DFT results

formula & symmetry & system & theory & remark & result & observed \\
\hline
LiCrMo$_{2}$O$_{8}$ & P2, #3 & - & r2SCAN+U & - & largest atomic moment 2.38 μB; magnetisation 0.00 T; lead of parallel spins over the best other order -1 meV per magnetic atom & LiCrMo2O8 (P-1): ordered moment = 2.3 μB (for Cr, low-temperature neutron diffraction) \\
UNi$_{4}$C$_{2}$ & P2$_{1}$/c, #14 & - & r2SCAN & - & magnetic moment 0.17 μB/atom & - \\
MnRh$_{4}$Ga$_{3}$ & Im$\bar{3}$m, #229 & - & PBE & - & formation energy -0.60 eV/atom & - \\
cubic rubidium telluride & - & - & r2SCAN+rVV10 & - & shear modulus 5 GPa; Young's modulus 14 GPa & - \\
ZrGeO4 & I41/amd & - & PBE & - & density 5.22 g/cm³; energy above competing phases 2 meV/atom; cohesive energy 6.25 eV/atom & - \\
CaLu$_{4}$CoO$_{8}$ & Pmc2$_{1}$, #26 & - & r2SCAN+U & - & calculated least direct gap 3.34 eV & - \\
YbIrB4 & Cmmm & - & r2SCAN & - & shear modulus 168.7 GPa; Young's modulus 406 GPa & - \\
Cs$_{2}$Ba$_{2}$V$_{3}$F$_{12}$ & R$\bar{3}$m, #166 & - & r2SCAN+U & the magnetic order is undecided & magnetic moment 0.16 μB/atom & - \\
Tl$_{2}$Bi$_{2}$SnS$_{6}$ & P$\bar{3}$1m, #162 & - & r2SCAN+rVV10 & - & shear modulus 18 GPa; Young's modulus 47 GPa & - \\
lithium cyanamide & I4/mmm, #139 & - & derived from r2SCAN and from AFQMC on cohesion (with the RPA's size correction) & - & cohesive energy by AFQMC per volume 0.415 eV/Å³ & - \\
ErRuSn & Pnma & - & PBE & - & density 10.03 g/cm³; states at Fermi level 0.76 per eV per atom & - \\
CePdIn & P$\bar{6}$2m, #189 & - & PBE & - & largest atomic moment 0.60 μB; magnetisation 0.03 T; size of the spin polarisation at Fermi level 27 %; lead of parallel spins over the best other order -4 meV per magnetic atom & - \\
epsilon-FeO(OH) & Pmn21 & - & r2SCAN+rVV10 & - & rise of pressure for each kelvin at fixed volume and 300 K by r2SCAN 3.97 MPa/K & - \\
KLi$_{2}$P & R$\bar{3}$m, #166 & - & r2SCAN & - & density 1.58 g/cm³; energy above competing phases -11 meV/atom; cohesive energy 2.51 eV/atom & - \\
chalcopyrite AgFeSe$_{2}$ & - & - & HSE06 & - & largest atomic moment 3.73 μB; magnetisation 0.00 T; lead of parallel spins over the best other order -334 meV per magnetic atom & - \\
calcium ferrate(IV) & P2$_{1}$/m, #11 & double counting: following, kelvin: 600 & PBEsol+DMFT at 600 K & - & magnetic ions' share of the states at the poorer edge of that gap 42 % & - \\
TiVF$_{6}$ & Fm$\bar{3}$m, #225 & - & r2SCAN+U & - & calculated band gap 0.74 eV & - \\
2H-tungsten diselenide & P6$_{3}$/mmc, #194 & - & r2SCAN+rVV10 & - & volume 20.7 Å³/atom & volume = 20.15 Å³/atom (diffraction) \\
Hf$_{2}$NbN$_{2}$ & I4/mmm, #139 & - & PBE & - & volume 13.4 Å³/atom & - \\
RbInH$_{2}$ & Cmcm, #63 & - & r2SCANh & - & calculated least direct gap 1.64 eV; density 3.54 g/cm³ & - \\
Hg & P4132 & - & r2SCAN & - & volume 28.3 Å³/atom & Hg (P21/c): volume = 45.13 Å³/atom (diffraction) \\
YCo$_{2}$B$_{2}$ & P$\bar{1}$, #2 & spin polarisation off & PBE & - & volume 11.8 Å³/atom & YCo2B2 (I4/mmm): volume = 11.84 Å³/atom (diffraction) \\
Cu$_{2}$MoSe$_{4}$ & I$\bar{4}$2m, #121 & - & r2SCAN & - & volume 24.5 Å³/atom & - \\
cesium chromate & C2/m, #12 & - & r2SCAN & - & density 4.20 g/cm³; energy above competing phases 27 meV/atom; cohesive energy 4.46 eV/atom & Cs2CrO4 (phase not stated): density = 4.237 g/cm³ (orthorhombic) \\